DFT (PBEsol) gives Sr2AuBiO6 (C2/m, #12) (+0.8% isotropic strain within the (010) plane) a mean atomic volume of 15.1 Å³/atom. rVV10 predicts that ZrMn2S6 (P-3m1, #164) has a mean atomic volume of 19.7 Å³/atom. DFT-LDA gives MgHfPt2 (Fm-3m, #225) a mean atomic volume of 16.3 Å³/atom. PET-OMAD-S (machine-learned potential) gives CaPdCuGa (R3m, #160) a mean atomic volume of 19.2 Å³/atom. PBEsol0 gives Mg2GaBiO6 (R3, #146) (-1.5% isotropic strain within the (10-10) plane) a mean atomic volume of 10.4 Å³/atom. DFT-LDA gives fluorite-type CoSi2 (Fm-3m) a mean atomic volume of 12.3 Å³/atom. In experiments on it, the volume is 12.87 Å³/atom (diffraction). PET-OMat-S (machine-learned potential) gives Ga2AlNAs2 (I-4m2) a mean atomic volume of 19.1 Å³/atom. DFT-LDA predicts that VIr2Rh (P4/mmm, #123) (+2% isotropic strain within the (110) plane) has a mean atomic volume of 13.7 Å³/atom. optPBE-vdW gives Sn3NiN (Cmcm, #63) a mean atomic volume of 18.3 Å³/atom. r²SCAN+D3(BJ)-ATM predicts that TlInTi2O7 (C2, #5) has a mean atomic volume of 14.0 Å³/atom. DFT (r2SCAN) predicts that YLuInF7 (Amm2, #38) has a mean atomic volume of 16.7 Å³/atom. EAM (force field) predicts that TiAuAl (P6_3/mmc, #194) (remark: doubtful: it relaxed to a cell whose proportions differ from the given one's by over 8%) has a mean atomic volume of 17.9 Å³/atom.